Simulation summary

Co<sub>2</sub>HfSiGe in Cmcm by HSE06 → mean atomic volume 13.5 A^3/atom
Sr<sub>2</sub>CaAu in Pnma by r²SCAN → mean atomic volume 38.5 A^3/atom
NaAgTe<sub>2</sub>O<sub>7</sub> in Imma by r²SCAN → mean atomic volume 12.6 A^3/atom
CsHg<sub>2</sub>InSe<sub>4</sub> in I222 by r²SCAN → mean atomic volume 34.8 A^3/atom
PdNiSn in P2<sub>1</sub>/m by MACE-MPA-0 (machine-learned potential) → mean atomic volume 15.9 A^3/atom
SrSeO<sub>3</sub> (strontium selenite) in P2<sub>1</sub>/m by HSE06 → mean atomic volume 15.6 A^3/atom; vs experimental value: volume = 15.29 Å³/atom (295 K, diffraction)
HfTiZr<sub>2</sub>Co<sub>2</sub>Si<sub>4</sub> in C222 by N12 → mean atomic volume 15.5 A^3/atom
Sc<sub>4</sub>AgZn in P4/mmm by PBEsol → mean atomic volume 20.6 A^3/atom
Y<sub>2</sub>Ag<sub>2</sub>Ga<sub>3</sub> in C2/m by PBEsol → mean atomic volume 19.5 A^3/atom
Mg<sub>2</sub>La<sub>2</sub>ZnCdIn<sub>2</sub> in P-4m2 by r2SCAN+D3(BJ)+SOC → mean atomic volume 24.7 A^3/atom
Mg<sub>3</sub>Lu<sub>2</sub>ScN<sub>3</sub>O<sub>3</sub> in C2/m by SevenNet-l3i5 (machine-learned potential) → mean atomic volume 11.6 A^3/atom
δ-tungsten mononitride by r2SCAN-L → mean atomic volume 10.4 A^3/atom; vs experimental value: volume = 10.23 Å³/atom (diffraction)
RuNi<sub>2</sub>Cu in P-6m2 by SevenNet-l3i5 (machine-learned potential) → mean atomic volume 12.0 A^3/atom
Rb<sub>2</sub>LiDyBr<sub>6</sub> in P4/mmm by PET-OMat-S (machine-learned potential) → mean atomic volume 34.8 A^3/atom; vs experimental value: Rb2LiDyBr6 (I4/mmm): volume = 32.70 Å³/atom (diffraction)
YbBr<sub>2</sub> (ytterbium(II) bromide) in Pnnm by PBEsol → mean atomic volume 30.7 A^3/atom; vs experimental value: volume = 33.46 Å³/atom (diffraction)
TaS<sub>2</sub> (tantalum disulfide) in C2/m by rVV10 → mean atomic volume 20.2 A^3/atom; vs experimental value: TaS2 (Fmm2): volume = 35.06 Å³/atom (diffraction)
LaIrGa<sub>3</sub> in Fmm2 by r²SCAN → mean atomic volume 19.9 A^3/atom
hR24-tungsten triboride in R-3m by PBEsol → mean atomic volume 9.1 A^3/atom
BaSrCaRuO<sub>6</sub> in F-43m by LDA (remark: not the ground state; doubtful) → mean atomic volume 13.5 A^3/atom
lime (calcium oxide) by rigid-ion Morse (force field) → mean atomic volume 13.6 A^3/atom; vs experimental value: volume = 13.92 Å³/atom (300 K, diffraction)
PtCo<sub>3</sub>Si<sub>2</sub> in Pmc2<sub>1</sub> by MACE-MPA-0 (machine-learned potential) → mean atomic volume 11.7 A^3/atom
Pb<sub>2</sub>HgS<sub>3</sub> in C2/m by HSE06 → mean atomic volume 26.0 A^3/atom
Ba<sub>3</sub>Sr<sub>3</sub>Sn<sub>2</sub>O<sub>2</sub> in R-3m by vdW-DF2 → mean atomic volume 32.2 A^3/atom
ordered ZrSe<sub>0.5</sub>S<sub>0.5</sub> in Imma by GFN1-xTB (tight binding) (remark: doubtful: it relaxed to a cell whose proportions differ from the given one's by over 8%) → mean atomic volume 20.9 A^3/atom
Y<sub>3</sub>MnAl<sub>3</sub>SiGe in P-6 by SevenNet-0 (machine-learned potential) → mean atomic volume 19.5 A^3/atom
Zr<sub>3</sub>Pt in Pm-3n by r2SCAN-L → mean atomic volume 20.3 A^3/atom
Mg2Cd3S5 in Imm2 by r2SCAN+D4 → mean atomic volume 24.0 A^3/atom
BeCdSe<sub>2</sub> in Pmc2<sub>1</sub> by SevenNet-l3i5 (machine-learned potential) → mean atomic volume 23.0 A^3/atom
AlIn<sub>3</sub>Ge<sub>4</sub>O<sub>14</sub> in R-3m by PBEsol → mean atomic volume 10.3 A^3/atom
ordered NpAs<sub>0.5</sub>P<sub>0.5</sub> in P4/mmm by PBEsol → mean atomic volume 19.4 A^3/atom
ScTiN in Pnma by r2SCAN+D3(BJ) → mean atomic volume 14.0 A^3/atom
PdPtGe in I-4m2 by r²SCAN → mean atomic volume 16.5 A^3/atom